According to DFT-PBEsol, HgLi4N2 (R-3m) has an E_f of -0.33 eV atom⁻¹. At the DFT-r2SCAN level, In2S2Se (Cc) shows a static dielectric constant ε0 of 12.6. According to rVV10, Ti3Te5Se (R3) (remark: without LO-TO splitting) has a highest-frequency Γ mode without LO–TO splitting of 256 cm^-1. At the r2SCAN+D3(BJ) level, Si2Se3S (P21) shows a CBM effective mass of 0.63 m_0. At the DFT-PBEsol level, ScSrTe4Y (P2/m) (+1.6% biaxial strain parallel to (001)) shows a lowest zone-center optical phonon frequency (negative if imaginary) of 44.97 cm^-1. In the lab, BN (phase not stated) shows a band gap of 5.9 eV (298 K). According to DFT-HSE06, boron nitride (P63/mmc) (relaxed from the NiAs structure type) has a computed Eg of 2.62 eV. According to DFT-r2SCAN, Al2Cu2IrNiW2 (P-4m2) has an E_f of -0.01 eV atom⁻¹. At the DFT-HSE06 level, Cd2PbSTe2 (P3m1) shows a computed Eg of 1.05 eV. At the HISS level, RbNa2SbO4 (I-42m) (+3% biaxial strain in the (001) plane, other dimensions held) shows a computed Eg of 5.22 eV. At the DFT-r2SCAN level, TaNbAu2 (P4/mmm) (on the lattice of TaNbPd2) shows a computed Eg of 0.00 eV. According to DFT-r2SCAN, GaRuSr2 (R3m) (+1.5% biaxial strain parallel to (0001)) has a cell length a of 4.336 angstrom, a crystallographic density Dx of 4.265 g/cc, an average nearest-neighbor distance of 2.879 angstrom, a smallest first-neighbour distance of ruthenium of 2.504 angstrom, a distance from Ru to its farthest first-shell neighbor of 2.504 angstrom and a strain along the (0001) plane normal of -0.795 %. At the DFT-PBEsol level, Pd8Zn (I4/mmm) shows a lowest zone-center optical phonon frequency (negative if imaginary) of 119.8 cm^-1. According to DFT-HSE06, As2BaO11Ta2 (R-3m) (+1.2% biaxial strain parallel to (11-20)) has a computed Eg of 4.38 eV. According to DFT-PBEsol, ordered Sc0.5Ga0.5N (R-3m) (+1% [0001] uniaxial strain) has an atomic volume of 10.4 Å³/atom. At the AM05 level, D03-ordered triiron aluminide shows a lowest zone-center optical phonon frequency (negative if imaginary) of 231.4 cm^-1. At the Stillinger-Weber (force field) level, ordered Hg0.25Zn0.75S (Cm) (under 2 GPa) shows an atomic volume of 20.7 Å³/atom. At the r2SCAN+D3(BJ) level, GaPS2Se2 (C2) (remark: without LO-TO splitting) shows a highest-frequency Γ mode without LO–TO splitting of 536 cm^-1. According to r2SCAN+SOC, Pb2SnSe2Te (P-3m1) (+1.5% biaxial strain in the (10-10) plane) has an atomic volume of 30.8 Å³/atom. At the HSE06+BSE level, Ag3F7Ti (R3m) shows a lowest direct exciton binding energy of 1.106 eV and an energy of the lowest optically active exciton of 2.417 eV. At the SG4 level, Sc2TeSe (P-6m2) shows a lowest zone-center optical phonon frequency (negative if imaginary) of 136.2 cm^-1. According to DFT-r2SCAN, delafossite CuO2Sc (R-3m) (-0.8% [1-100] uniaxial strain) (remark: without LO-TO splitting) has a highest-frequency Γ mode without LO–TO splitting of 701 cm^-1. According to optB88-vdW, InOSr3 (Pm-3m) has an E_f of -1.48 eV atom⁻¹. At the DFT (LDA) level, Ti4Pt4SiGe3 (P-43m) shows an atomic volume of 16.7 Å³/atom. According to DFT-PBEsol, GaIn3P3Sb (Pmm2) has an atomic volume of 25.9 Å³/atom. At the HISS level, Ta5V (Cmmm) (+1.5% biaxial strain in the (010) plane) shows an atomic volume of 17.6 Å³/atom. At the DFT-r2SCAN level, K2O3Pd (C2/m) (remark: doubtful) shows an average high-frequency dielectric constant of 5.923 and a mean long-wavelength refractive index of 2.434. According to DFT-r2SCAN, CoNi3Rh2Zn6 (Immm) has an average distance between Co and its 8 nearest neighbours of 2.462 angstrom. According to DFT-r2SCAN, RbHS (Cmcm) (+1% biaxial strain in the (001) plane) has a strain-induced change in total energy of 0.361 meV atom⁻¹ and an average of the two in-plane principal stresses (tension taken as positive) of 0.221 GPa. According to DFT-r2SCAN, CsKS (R-3m) has an E_f of -1.23 eV atom⁻¹. According to PET-MAD-S 1.6+D3(BJ) (machine-learned potential), RbNa4AuP2 (R-3m) has a lowest zone-center optical phonon frequency (negative if imaginary) of 50.55 cm^-1. At the DFT-r2SCAN level, PScTi (P4/nmm) shows a density of states within about 0.2 eV of the Fermi energy of 0.857 states/eV per atom, a polarization-averaged intraband plasma energy of 3.303 eV, an ab-plane unscreened plasma frequency of 3.741 eV, a Drude plasma energy ħω_p along the c axis of 2.175 eV, a product of resistivity and electron mean free path, averaged over directions of 12.84 10⁻¹⁶ Ω m² and a product of resistivity and electron mean free path in the ab plane of 10.15 10⁻¹⁶ Ω m². In experiments on CuSeO3 (P21/c), the ordered moment is 0.73 μB (for Cu, the larger of two copper sites' moments, at 1.5 K, by neutron diffraction, on a powder and a single crystal). According to vdW-DF-cx, copper selenite (P-1) (keeping the AgSeO3 lattice) has a largest on-site spin moment of 0.208 μB.